DFT results

Q: What does DFT (r2SCAN) give for MgCa2SbN (space group P4/mmm)?
A: The cell volume per atom is 20.7 Å^3/atom.

Task: estimate the r2SCAN+rVV10 result for ErIBr2 (space group C2/m).
Answer: cell volume per atom 36.4 Å^3/atom

Task: estimate the r2SCAN+rVV10 result for SnGaSe2 (space group I4/mcm).
Answer: cell volume per atom 26.1 Å^3/atom

Q: What does DFT (r2SCAN) give for Sn2Sr3S7 (space group Pbam)?
A: The cell volume per atom is 24.7 Å^3/atom.

Task: estimate the DFT (r2SCAN) result for RhLaSe (space group P3m1).
Answer: cell volume per atom 21.6 Å^3/atom

Task: estimate the r2SCAN+rVV10 result for Ba2TiSe3S (space group Immm).
Answer: cell volume per atom 27.6 Å^3/atom

Q: What does DFT (r2SCAN) give for ZrBa3F10 (space group Cmcm)?
A: The cell volume per atom is 15.9 Å^3/atom.

Task: estimate the r2SCAN+rVV10 result for K3P7 (space group P41).
Answer: cell volume per atom 27.6 Å^3/atom

Q: What does r2SCAN+rVV10 give for PdY2BaSe4 (space group Cmcm)?
A: The cell volume per atom is 25.7 Å^3/atom.

Task: estimate the DFT (r2SCAN) result for Ag2MgSc8 (space group C2/m).
Answer: cell volume per atom 22.9 Å^3/atom

Task: estimate the r2SCAN+U result for CrIn2SrF8 (space group P-1).
Answer: cell volume per atom 15.1 Å^3/atom

Q: What does DFT (r2SCAN) give for Co5CuS8 (space group F-43m)?
A: The cell volume per atom is 15.0 Å^3/atom.

Q: What does DFT (r2SCAN) give for MgCa2Sr8 (space group C2/m)?
A: The cell volume per atom is 50.7 Å^3/atom.

Q: What does DFT (r2SCAN) give for Ru4Rh3Pt2 (space group C2/m)?
A: The cell volume per atom is 13.9 Å^3/atom.

Task: estimate the DFT (r2SCAN) result for AlCu5Zr2 (space group Pbam).
Answer: cell volume per atom 14.7 Å^3/atom

Task: estimate the r2SCAN+rVV10 result for Rb3NaCe2Te6 (space group C2/m).
Answer: cell volume per atom 38.4 Å^3/atom

Task: estimate the r2SCAN+rVV10 result for SnLa3K3S8 (space group R-3m).
Answer: cell volume per atom 29.5 Å^3/atom

When CuHAsO4·H2O (P-1) is measured, the volume is 10.14 Å³/atom (diffraction).
Q: What does r2SCAN+U+rVV10 give for CuHAsO4·H2O (space group P-1)?
A: The cell volume per atom is 9.8 Å^3/atom.

Q: What does DFT (r2SCAN) give for Ca2Ni3IrAs4 (space group P-4m2)?
A: The cell volume per atom is 16.6 Å^3/atom.

Task: estimate the DFT (r2SCAN) result for Au5Ag5Mg (space group P-1).
Answer: cell volume per atom 18.2 Å^3/atom

Task: estimate the DFT (r2SCAN) result for Co3CrNb2 (space group R-3m).
Answer: cell volume per atom 13.2 Å^3/atom

Task: estimate the DFT (r2SCAN) result for ZnPt7 (space group Fm-3m).
Answer: cell volume per atom 15.0 Å^3/atom

Task: estimate the r2SCAN+rVV10 result for Cs2ThBr5Cl (space group I4mm).
Answer: cell volume per atom 37.4 Å^3/atom

Experimentally, HgSe (F-43m) has a volume of 27.98 Å³/atom (diffraction).
Q: What does r2SCAN+rVV10 give for HgSe (space group Pmmn)?
A: The cell volume per atom is 27.9 Å^3/atom.

Task: estimate the DFT (r2SCAN) result for YAuO3 (space group P21/m).
Answer: cell volume per atom 12.8 Å^3/atom

Q: What does DFT (r2SCAN) give for MoW2Nb (space group F-43m)?
A: The cell volume per atom is 16.2 Å^3/atom.

In the lab, Zn2TeO3Br2 (Pccn) shows a volume of 20.48 Å³/atom (293 K, diffraction).
Task: estimate the r2SCAN+rVV10 result for Zn2TeO3Br2 (space group Pccn).
Answer: cell volume per atom 20.0 Å^3/atom

Q: What does r2SCAN+rVV10 give for AgKCl2 (space group P21/c)?
A: The cell volume per atom is 25.6 Å^3/atom.

Task: estimate the r2SCAN+rVV10 result for VS2H (space group P21/m).
Answer: cell volume per atom 16.7 Å^3/atom

Q: What does DFT (r2SCAN) give for RhCo5 (space group Cmmm)?
A: The cell volume per atom is 11.5 Å^3/atom.

Task: estimate the r2SCAN+U result for TlNiB2O6 (space group R-3).
Answer: cell volume per atom 9.9 Å^3/atom

Experimentally, Ni16La7 (I-42m) has a volume of 17.06 Å³/atom (diffraction).
Task: estimate the DFT (r2SCAN) result for Ni16La7 (space group I-42m).
Answer: cell volume per atom 16.5 Å^3/atom